Calculated properties

TiO2 (P42/nmc), constrained to the HfO2 lattice
functional: GW (G₀W₀@PBE)
calculated min. direct gap: 3.232 eV
expt.: unstrained TiO2 (anatase, I41/amd): smallest direct gap 3.98 eV (experiment quoted from earlier work)